Computed values

Q: What does r2SCAN+D4 give for half-Heusler titanium nickel tin (F-43m)?
A: The lattice constant a is 5.890 Å.
In experiments on it, a = 5.931 Å (half-Heusler, synchrotron powder XRD).

Q: What does an optimally tuned hybrid with spin-orbit coupling give for chalcopyrite CdSnP2 (I-42d) (on the r2SCAN+rVV10 structure)?
A: The theoretical band gap is 1.14 eV.
In the lab, it shows a band gap of 1.17 eV (chalcopyrite, 298 K, direct).

Task: estimate the LAK result for CsErZnTe3 (Cmcm).
Answer: lattice constant a 4.468 Å, lattice constant b 17.195 Å and lattice constant c 11.803 Å
Measurements on CsErZnTe3 (Cmcm) find a = 4.36, b = 16.706, c = 11.534 Å (153 K, diffraction, on the paper's own axes).

Task: estimate the revTPSS result for sodium ferrite (NaFeO2) (Pna2_1).
Answer: volume 13.6 Å³/atom
Experimentally, NaFeO2 (Pna21) has a volume of 13.60 Å³/atom (diffraction).

Q: What does HSE06+D3 give for Y3Ga5O12 (Ia-3d)?
A: The electronic permittivity is 3.65.
When it is measured, the electronic permittivity is 3.72 (garnet).

Task: estimate the B3LYP result for tetragonal CsAuBr3 perovskite (on the r2SCAN+rVV10 structure).
Answer: theoretical band gap 1.06 eV
As measured, it has a band gap of 1.6 eV (optical measurement).

Task: estimate the r2SCAN+rVV10 result for layered LiCoO2 (R-3m).
Answer: energy of formation -1.79 eV/atom
In experiments on it, the formation enthalpy is -678.1 kJ/mol (powder, 298 K, high-temperature oxide melt drop solution calorimetry).

Q: What does SCAN give for La2O2Te (I4/mmm)?
A: The volume is 22.3 Å³/atom.
Experiment gives La2O2Te (I4/mmm) a volume of 22.26 Å³/atom (diffraction).

Q: What does SCAN give for rock-salt lithium iodide?
A: The energy of formation is -1.34 eV/atom.
Experimentally, it has a formation enthalpy of -65.07 kcal/mol (298 K).

Task: estimate the HSE06+D3 result for alpha-quartz germanium dioxide (P3_121).
Answer: lattice constant a 4.963 Å and lattice constant c 5.651 Å
As measured, GeO2 (P3121) has a = 4.987, c = 5.652 Å (α-quartz type, 299 K).

Q: What does r2SCAN, at 300 K with vibrations give for antifluorite lithium oxide?
A: The volume is 8.2 Å³/atom.
Experiment gives it a volume of 8.22 Å³/atom (diffraction).

Task: estimate the evGW0 result for rock-salt potassium bromide (Fm-3m) (on the r2SCAN+rVV10 structure).
Answer: theoretical least direct gap 7.90 eV
Experiment gives KBr (Fm-3m) a band gap of 7.4 eV.

Task: estimate the r²SCAN result for hcp Tb (P63/mmc).
Answer: lattice constant a 3.637 Å and lattice constant c 5.729 Å
Experiment gives it a = 3.61 Å (hexagonal).

Task: estimate the r²SCAN result for Bi3O4Cl (C2/c).
Answer: cohesive energy 3.76 eV per atom

Task: estimate the PBE0 result for YAP (yttrium orthoaluminate).
Answer: theoretical band gap 8.20 eV

Task: estimate the r²SCAN result for strontium tetraborate (SrB4O7) (Pmn2_1).
Answer: volume 8.4 Å³/atom
When it is measured, the volume is 8.42 Å³/atom (diffraction).

Q: What does vdW-DF3-opt2 give for γ′-tetrairon nitride?
A: The energy of formation is -0.10 eV/atom.
In the lab, it shows a formation enthalpy of -11.1 kJ/mol (γ', 298 K).

Q: What does r2SCANh give for SeCl4 (C2/c)?
A: The theoretical band gap is 3.88 eV.

Q: What does revPBE give for cubic Laves phase LaRu2?
A: The net moment is 0.00 μB/atom.

Task: estimate the r2SCANh result for Cs2Sb (Pnma) (on the r2SCAN+rVV10 structure).
Answer: theoretical least direct gap 1.15 eV

Q: What does r2SCAN+D3 give for A15 V3Sn (Pm-3n)?
A: The spin moment of V is 1.42 μB.

Task: estimate the PBE0 result for carbon (C) (Fd-3m).
Answer: highest phonon at Γ with LO-TO splitting 1375 cm⁻¹
Measurements on it find a zone-centre LO phonon of 1332.5 cm⁻¹ (diamond, TO and LO equal, Raman).

Task: estimate the HSE06+D3 result for InBr (Cmcm).
Answer: theoretical least direct gap 1.61 eV
Measurements on InBr (Cmcm) find a smallest direct gap of 2.33 eV (2 K, polarised reflection).

Q: What does BLYP give for Pb3Bi(PO4)3 (Cc)?
A: The lattice constant a is 10.747 Å, the lattice constant b is 15.181 Å, the lattice constant c is 9.290 Å and the cell angle β is 125.31 degrees.